Computed values

We ran r2SCAN+rVV10 on BeZn4SSe4 (R3m) and found that its calculated energy band gap is 2.25 eV. We ran DFT-PBEsol on indium(III) phosphate (I41/amd) and found that its calculated energy band gap is 3.10 eV. Experimentally, InPO4 (orthorhombic, Cmcm) has a band gap of 4.5 eV. We ran TM on CrHfWN3 (P3m1) and found that its calculated energy band gap is 0.00 eV. When Zr3O (R-3c) is calculated with HISS, the calculated energy band gap is 0.00 eV. When lanthanum ditelluride (Pmmn) is calculated with mBEEF, the calculated energy band gap is 0.00 eV. We ran TASK on InGaN2 (R3m) (at 4 GPa) and found that its calculated energy band gap is 1.11 eV. In experiments on In0.5Ga0.5N (alloy, wurtzite, P63mc), the band gap is 1.75 eV (film, 295 K, optical absorption). We ran DFT-PBEsol on Ca4Ir2Pt2C3N (Fmmm) and found that its calculated energy band gap is 0.00 eV. We ran WC on LiICl2 (P63/mmc) and found that its calculated energy band gap is 0.51 eV. When BaMnGa2Ge (P4/mmm) is calculated with hybrid DFT (HSE06), the calculated energy band gap is 0.00 eV. We ran WC on HfRh6Ga (P4/mmm) and found that its calculated energy band gap is 0.00 eV. We ran DFT (r2SCAN) on TiWSe2Te2 (P3m1) and found that its calculated energy band gap is 0.00 eV. When 8H-SiC (P63mc) (+0.5% biaxial strain in the (0001) plane) is calculated with DFT-PBEsol, the calculated energy band gap is 1.65 eV. In experiments on unstrained SiC (8H, P63mc), the band gap is 2.86 eV (indirect, exciton gap). We ran hybrid DFT (HSE06) on W2MoC3 (Cm) and found that its calculated energy band gap is 0.00 eV. We ran DFT (r2SCAN) on Co2FeSn3 (Cmmm) (remark: not the ground state; doubtful: it relaxed to a cell whose proportions differ from the given one's by over 8%) and found that its calculated energy band gap is 0.00 eV. When Rh10SnPb (C2/m) (+1% uniaxial strain along [100]) is calculated with DFT (r2SCAN), the calculated energy band gap is 0.00 eV. We ran rSCAN on MgBeSi2As4 (I-4) and found that its calculated energy band gap is 1.46 eV. When AgMnInTe3 (P1) is calculated with hybrid DFT (HSE06), the calculated energy band gap is 1.27 eV. When LaPtAs (P-6m2) is calculated with HSEsol, the calculated energy band gap is 0.00 eV. We ran revPBE0 on elemental nitrogen (C2/c) (+2% uniaxial strain along [001], other dimensions held) and found that its calculated energy band gap is 10.46 eV. Experimentally, N2 (Pa-3) has an optical gap of 8.5 eV (film, 6 K, VUV absorption). When TiPt2S3Se3 (P3m1) (-3% biaxial strain in the (0001) plane) is calculated with rev-vdW-DF2, the calculated energy band gap is 0.00 eV. We ran SCAN on Na5PS (P4/mmm) and found that its calculated energy band gap is 1.22 eV. When Sr2AuP (Fm-3m) is calculated with AM05, the calculated energy band gap is 0.55 eV. When Pt3Si2 (P-3m1) is calculated with DFT (LDA), the calculated energy band gap is 0.00 eV. We ran HISS on ReGaSi (P4/nmm) and found that its calculated energy band gap is 0.88 eV.